* VPSe (Immm), +1.5% biaxial strain in the (001) plane: DFT-PBEsol cell volume per atom 15 A^3/atom
* BaHfV2O8 (#164): vdW-DF-C09 cell volume per atom 16 A^3/atom
* perfluoronaphthalene (C10F8), 1.5 GPa: r2SCAN+D4 cell volume per atom 11 A^3/atom; vs experiment: C10F8 (P21/c) at ambient pressure: volume = 11.76 Å³/atom (100 K, diffraction)
* RbAlS2 (#40): DFT (LDA) cell volume per atom 29 A^3/atom
* β-Sn (I41/amd), +1.2% uniaxial strain along [001]: SG4 cell volume per atom 27 A^3/atom; vs experiment: unstrained Sn (I41/amd): volume = 27.05 Å³/atom (diffraction)
* KNa2VSe4 (I-42m): DFT-r2SCAN cell volume per atom 29 A^3/atom
* Co5Ti6 (Immm): DFT-PBEsol cell volume per atom 13 A^3/atom
* NaLiZnTe2 (#156): DFT-HSE06 cell volume per atom 27 A^3/atom
* Pd3Cd (#221): DFT-HSE06 cell volume per atom 16 A^3/atom
* AlIn3Br12 (C2), +2.4% biaxial strain in the (100) plane: r2SCAN+D3(BJ) cell volume per atom 31 A^3/atom
* BaCaMg4Bi4 (#65): PET-OMAD-S (machine-learned potential) cell volume per atom 30 A^3/atom
* CaCu2Zn3O6 (#157): MACE-MPA-0 (machine-learned potential) cell volume per atom 13 A^3/atom
* SeO2 (#4): rev-vdW-DF2 cell volume per atom 15 A^3/atom; vs experiment: SeO2 (P42/mbc): volume = 14.65 Å³/atom (173 K, diffraction)
* Zr2GeSbTe2 (#115): r2SCAN+D3(BJ) cell volume per atom 23 A^3/atom
* Zr3Rh2PdAlIn2 (#38): PET-OMAD-S (machine-learned potential) cell volume per atom 18 A^3/atom
* ZnPd2In (Fm-3m): DFT (LDA) cell volume per atom 15 A^3/atom
* Y2CoWO6 (R-3), spins alternating (10-11) planes: DFT-PBEsol (remark: doubtful: the cells may differ in a second way, such as a distortion that only some of them made, so their differences needn't come from the stated change) cell volume per atom 11 A^3/atom
* As2S7 (P-1): rev-vdW-DF2 cell volume per atom 24 A^3/atom
* Ni5Pd (#123): DFT (LDA) cell volume per atom 11 A^3/atom
* Ga2Al8P4Sb5As (C2), +1% biaxial strain in the (001) plane: DFT-PBEsol cell volume per atom 25 A^3/atom
* Ta8Nb2Pt (#12): DFT-PBEsol cell volume per atom 17 A^3/atom
* Hf3IrAu2Al3 (P-62m), at 4 GPa: DFT-PBEsol cell volume per atom 17 A^3/atom
* rhombohedral Bi2Te3 (R-3m), +2.4% uniaxial strain along [0001]: PET-MAD-S 1.6+D3(BJ) (machine-learned potential) cell volume per atom 35 A^3/atom; vs experiment: unstrained Bi2Te3 (R-3m): volume = 33.87 Å³/atom (diffraction)
* Cr3Ni (#223), (001) plane strained biaxially by -1%: MEAM (force field) cell volume per atom 12 A^3/atom